Relaxed structures from a DFT study of Zn on As's site in As2Se3 (P21/c)

They can include metastable forms and reference structures, such as a clean host or a free molecule. Learned potentials proposed many of the starting structures, and made any amorphous part.

A periodic cell (As23Se36Zn, charge +1), relaxed in r2SCAN+rVV10 with forces of up to 0.13 eV/Å left:
60
Lattice="0 9.9959 0 0.1042 0 12.0943 12.9675 0 0.0064" pbc="T T T"
As 0.779 3.566 0.066
As 3.87 6.862 0.136
As 12.54 6.746 0.165
As 8.205 6.758 0.166
Se 0.131 8.873 1.11
Se 8.891 8.811 1.174
Se 4.562 8.895 1.187
Se 2.035 2.059 1.496
Se 6.225 2.124 1.5
Se 10.453 2.042 1.551
Se 6.647 5.949 1.862
Se 11.036 5.902 1.895
Se 2.384 6.035 1.876
As 1.711 8.156 2.82
As 10.444 8.023 2.865
As 6.105 8.076 2.859
As 0.554 3.007 3.225
As 4.774 3.14 3.217
As 8.999 3.086 3.216
Se 0.112 0.823 4.096
Se 8.259 0.93 4.068
Se 4.232 0.996 4.227
Se 0.391 7.038 4.556
Se 9.05 6.955 4.571
Se 4.66 7.102 4.571
Se 10.659 3.587 4.887
Se 2.031 3.862 4.943
Se 6.313 3.896 4.93
As 11.195 1.353 5.57
As 6.861 1.744 5.838
As 2.703 1.807 5.963
As 10.56 8.02 6.174
As 1.732 8.241 6.237
As 6.074 8.3 6.172
Se 2.527 6.201 7.218
Se 6.773 6.276 7.242
Se 11.035 5.955 7.292
Se 8.365 2.953 7.512
Se 12.195 2.042 7.607
Se 4.139 3.023 7.574
Se 8.962 9.096 7.769
Se 4.587 9.168 7.901
Se 0.161 8.859 7.986
Zn 10.098 1.463 8.646
As 8.329 7.038 8.934
As 4.012 7.056 8.919
As 12.643 6.706 8.951
As 6.854 2.033 9.243
As 2.735 2.086 9.333
Se 2.296 4.247 10.305
Se 6.496 4.162 10.259
Se 11.116 3.755 10.418
Se 11.233 7.838 10.608
Se 6.918 8.003 10.648
Se 2.561 8.059 10.613
Se 8.698 1.164 10.737
Se 4.34 1.261 10.957
Se 12.547 1.961 10.955
As 9.289 3.192 11.976
As 4.939 3.351 11.988
